| Compound | Symmetry | System | Method | Remark | Result | lab value |
|---|---|---|---|---|---|---|
| Hg2Mg3Te5 | R3m | - | PET-MAD-S 1.6 (machine-learned potential) | - | volume 34 Å³ per atom | - |
| Pb$_{3}$Sn$_{2}$SeTe$_{4}$ | Cm | - | DFT (PBEsol) | doubtful: it relaxed to a cell whose proportions differ from the given one's by over 8% | energy of formation -0.4 eV per atom | - |
| chromium titanium phosphide CrTi$_{3}$P$_{4}$ | P2/m | - | DFT (PBEsol) | not the ground state | energy of formation -1.0 eV per atom | - |
| SO2 | Aea2 | - | DFT-LDA | - | hole mass (harmonic mean over directions) 1.436 m_e | - |
| AgNi2VS4 | P-42m | +2% biaxial strain in the (001) plane | DFT-LDA | doubtful: the smearing may have much effect on the result | net moment 0.0 μB per atom | - |
| Fe2TlO3 | Cmcm | - | DFT (r2SCAN) | - | density of states within about 0.4 eV of the Fermi level 0.230 states/eV per atom; spin polarisation near the Fermi level -80.83 %; largest spin moment on one atom 2.377 μB | - |
| SnGeO$_{3}$ | P$\bar{3}$1m | - | rev-vdW-DF2 | - | mean electron mass 0.47 electron masses | - |
| C$_{10}$H$_{10}$F$_{6}$IN$_{2}$P | C2/m | - | HSE06+D3(BJ) | - | volume 12 Å³ per atom | volume 12.43 Å³/atom (170 K, diffraction) |
| Mg-Ti-Ag compound MgTiAg$_{4}$ | Cmmm | ε_[100] = +0.75%, uniaxial | DFT (r2SCAN) | - | volume 17 Å³ per atom | - |
| MgZnCu2N | P4/mmm | - | DFT (r2SCAN) | - | reflectance at 589 nm 53.19 %; refractive index at 589 nm 2.305; extinction coefficient at 589 nm 2.962; refractive index at 193 nm 1.074; extinction coefficient at 193 nm 1.660 | - |
| K2NiF4-type Ca$_{2}$GeO$_{4}$ | I4/mmm | ε_[110] = +1%, uniaxial | DFT (PBEsol) | - | volume 12 Å³ per atom | unstrained Ca2GeO4 (Pnma): volume 14.46 Å³/atom (295 K, diffraction) |
| titanium platinum nickel germanide Ti$_{3}$Pt$_{2}$NiGe$_{3}$ | P3m1 | - | PET-OMat-S+D3(BJ) (machine-learned potential) | without LO-TO splitting | top optical phonon 324 cm⁻¹ | - |